TmSb in Fm-3m / MACE-MPA-0 (machine-learned potential) / atomic volume: 29 Å³ per atom; vs lab value: volume 29.65 Å³/atom (diffraction)
SrScP in P4/nmm / r2SCAN / atomic volume: 29 Å³ per atom